## KScSe₂ (P3m1)
DFT-HSE06 results
remark: doubtful
electron effective mass: 0.86 m_0

## CaRhO6Br (P312), +2.4% biaxial strain in the (0001) plane
B1WC results
calculated minimum direct band gap: 2.450 eV

## ramsdellite TiO2 (Pnma), -1.2% uniaxial strain along [001]
r2SCAN+D3(BJ) results
volume per atom: 11.1 Å³ per atom
observed: unstrained TiO2 (Pnma): volume 11.43 Å³/atom (diffraction)

## Ag₂SbAsSe₄ (Imma)
N12 results
DOS near EF (about ±0.4 eV): 0.163 states/eV per atom

## Ni₃IrPt₄ (I4/mmm)
SevenNet-l3i5 (machine-learned potential) results
formation energy: -0.05 eV per atom

## MgPb₃Se₃Te (Pmm2)
MACE-MPA-0 (machine-learned potential) results
volume per atom: 29.4 Å³ per atom

## SrNbNO2 (P4/mmm)
DFT-HSE06 results
remark: doubtful: it includes the strain energy of another functional's geometry
formation energy: -2.35 eV per atom

## SbS (P6₃/mmc)
DFT-r2SCAN results
DOS near EF (about ±0.2 eV): 0.429 states/eV per atom
mean Fermi velocity ⟨vF⟩: 9.049 10⁵ m/s

## LiPt₂ (Fd-3m)
DFT-r2SCAN results
calculated band-gap energy: 0.00 eV

## Hf3Zr3RhSb2 (P-62m)
PET-MAD-S 1.6 (machine-learned potential) results
formation energy: -0.72 eV per atom

## CuAgSn₆ (R-3)
DFT-r2SCAN results
B0: 58 GPa

## Nb₂WMoSe₈ (Pmm2), uniaxial [100] strain of +1.5%
optB88-vdW results
volume per atom: 22.5 Å³ per atom

## trirutile iron(III) tellurate
DFT-r2SCAN results
lattice constant a: 4.627 Å
c: 9.093 Å
volumetric mass density: 5.720 g/cm³
mean nearest-neighbor separation: 1.942 Å
observed: a = 4.606, c = 9.092 Å (diffraction)

## PbSiCl₆ (Fm-3m)
TASK results
remark: doubtful
directional harmonic mean hole mass ⟨1/mh*⟩⁻¹: 1.958 m_0

## Cs3NaS4 (Immm)
DFT-HSE06 results
calculated minimum direct band gap: 2.666 eV

## Pb₃CdSeTe₃ (Cm)
DFT-r2SCAN results
calculated minimum direct band gap: 1.127 eV

## Mg₃NbO₄ (Cmmm)
DFT-r2SCAN results
formation energy: -2.52 eV per atom

## Si₃Ge₆C (R3m), uniaxial [0001] strain of -2%
DFT-r2SCAN results
DOS near EF (about ±0.2 eV): 0.054 states/eV per atom
elastic strain energy: 5.001 meV atom⁻¹
axial stress under uniaxial loading (tensile positive): -3.967 GPa

## Mg₄Au₃In (R-3m)
DFT-r2SCAN results
volume per atom: 18.5 Å³ per atom

## BaZn₇O₈ (P3m1)
DFT-PBEsol results
remark: doubtful
directional harmonic mean hole mass ⟨1/mh*⟩⁻¹: 4.082 m_0

## Au₄MnTe₄ (I-42m)
DFT-HSE06 results
magnetization M: 0.45 Bohr magnetons per atom

## K2PtBr6 (P4/mnc), +2.25% biaxial strain in the (001) plane
DFT-PBEsol results
remark: doubtful
directional harmonic mean hole mass ⟨1/mh*⟩⁻¹: 1.087 m_0

## Na₃PuO₄ (Fmmm)
PET-OMat-S (machine-learned potential) results
lowest zone-center optical phonon frequency (negative if imaginary): 23.47 1/cm

## Ni₂Co₃ (I4/mmm), lattice parameters set to Rh₂Co₃ values
DFT-PBEsol results
DOS near EF (about ±0.2 eV): 1.241 states/eV per atom
spin polarisation in the vicinity of the Fermi level: -71.98 %
max. atomic spin moment ms: 1.758 Bohr magnetons